G0W0 with spin-orbit coupling run on zirconium molybdate (C2, No. 5) finished: calculated bandgap energy = 3.25 eV
r2SCAN run on K3NaFe2O8 (C2/c, No. 15) finished: calculated bandgap energy = 1.81 eV
HSEsol run on K8Ba8Nb7ReS32 (Pm), no spin finished: calculated bandgap energy = 0.59 eV
r2SCAN+U+rVV10 run on MgV2F12 (P31c) finished: calculated bandgap energy = 3.66 eV
HSE06 run on LaNb3O9 (C2/m, No. 12) finished: calculated bandgap energy = 3.24 eV; vs lab value: LaNb3O9 (perovskite): band gap = 3.22 eV
HSE06 with spin-orbit coupling run on Na2LiSb (P63/mmc, No. 194) finished: calculated bandgap energy = 1.17 eV
HSE06 run on trititanium pentoxide (C2/m, No. 12) finished: calculated bandgap energy = 1.39 eV; vs lab value: band gap = 0.14 eV
HSE06 run on Ti24O47(O2) (Amm2, No. 38) finished: calculated bandgap energy = 3.42 eV
r2SCAN run on La5Tl2 (Pnma, No. 62) finished: calculated bandgap energy = 0.00 eV
r2SCAN+rVV10 run on Bi5As11O23 (P1, No. 1) finished: calculated bandgap energy = 2.57 eV
r2SCAN run on RbBa2TaNb2O10 (Cmcm) finished: calculated bandgap energy = 1.99 eV
r2SCANh run on BiCu24As7S32 (P-42m, No. 111) finished: calculated bandgap energy = 0.30 eV